With SevenNet-l3i5 (machine-learned potential), we obtain for Ge3Ru4Si [#146] an enthalpy of formation of -0.38 eV/atom.
Calculations on CsSSeTi [#25] with PET-OMat-S (machine-learned potential) yield a V/N of 34.6 Å3/atom.
Calculations on Br6CdPbRb2 [#123] with PBEsol yield an enthalpy of formation of -1.33 eV/atom.
With TPSS, we obtain for a sheet of In3GaTe4 a theoretical minimum direct energy gap of 1.431 eV.
With LDA, we obtain for O6SnSr2Ti [#38] a V/N of 12.3 Å3/atom.
With r²SCAN, we obtain for LiO6RbTa2 [#155] (cell parameters taken from KLiTa2O6) a theoretical minimum direct energy gap of 2.950 eV.
Calculations on NbTe4W [#187] with vdW-DF yield a bulk modulus B of 33 GPa.
With GW (G0W0 from PBE), we obtain for cubic LaAlO3 [Pm-3m] (+2% uniaxial strain along [110], other dimensions held) a theoretical E_gap of 4.52 eV. Experimentally, unstrained LaAlO3 (perovskite) has a band gap of 5.6 eV (d-state bandgap).
Calculations on CoNi6Pt [#123] with SevenNet-l3i5 (machine-learned potential) yield a V/N of 11.5 Å3/atom.
Calculations on olivine-type AsLiMnO4 (-0.5% [001] uniaxial strain) with PET-OMat-S (machine-learned potential) (remark: not the ground state) yield an E_strained − E_unstrained of 0.136 meV atom⁻¹ and a uniaxial stress (tension positive) of -0.696 GPa.
With PBE, we obtain for CrTaN2 [P4/mmm] (on the lattice of TiTaN2) a near-Fermi-level density of states (DOS, window half-width ≈ 0.2 eV) of 0.473 states/eV per atom, a mean Fermi speed of 5.859 10⁵ m/s, a spin polarization near EF of 15.74 % and a largest atomic spin magnetic moment of 2.368 μ_B.
Calculations on Al3As4Ga [#25] with MACE-MPA-0 (machine-learned potential) (remark: doubtful: it relaxed to a cell whose proportions differ from the given one's by over 8%) yield an enthalpy of formation of -0.21 eV/atom.
Calculations on Zr2CTl [P63/mmc] with PBEsol yield a theoretical E_gap of 0.00 eV.
Calculations on Au3InSe2 [#51] with PBEsol yield an enthalpy of formation of 0.08 eV/atom.
Calculations on GeNb2Si7Ti6 [#47] (4 GPa) with PBEsol yield a near-Fermi-level density of states (DOS, window half-width ≈ 0.4 eV) of 0.580 states/eV per atom.
With PBEsol, we obtain for Ag2CoSn [#225] a V/N of 16.5 Å3/atom.
With HSE06, we obtain for LaO3Sc [#156] (cell parameters taken from LaYO3) a theoretical minimum direct energy gap of 5.053 eV. As measured, unstrained LaO3Sc (Pnma) has a band gap of 6.0 eV (onset of optical conductivity).
Calculations on Al2C6Cr3Ta5 [#156] (+1.5% (0001) biaxial strain) with PBE yield a relative change in the (0001) interplanar spacing of -1.186 %.
Calculations on TiAlI6 [R3] with rVV10 yield a net spin moment of 0.12 μB/atom.
With PBEsol, we obtain for Nb [#225] a V/N of 18.1 Å3/atom. Measurements on Nb (Im-3m) find a volume of 18.56 Å³/atom (diffraction).
Calculations on KGaF4 [I-4m2] with GW (G0W0 from PBE) yield a theoretical minimum direct energy gap of 9.426 eV.
Calculations on zinc-blende GeSi [#216] with Tersoff (force field) yield a Hill shear modulus of 56.96 GPa, a Hill Young's modulus EH of 140.1 GPa, a relative energy E_rel (reference: P-6m2 structure) of -0.77 meV atom⁻¹, a Poisson's ratio (Hill) of 0.230, a calculated Vickers hardness (empirical relation) of 8.601 GPa and a polycrystalline P-wave velocity of 6.424 km/s.
Calculations on AgCuAl3 [P3m1] with PET-OMat-S (machine-learned potential) yield a lowest q = 0 optical phonon frequency ν_opt (minus sign if imaginary) of 36.39 cm⁻¹.
Calculations on tetragonal HfO2 (-1% (001) biaxial strain) with PBEsol (remark: doubtful) yield an E_strained − E_unstrained of 4.503 meV atom⁻¹.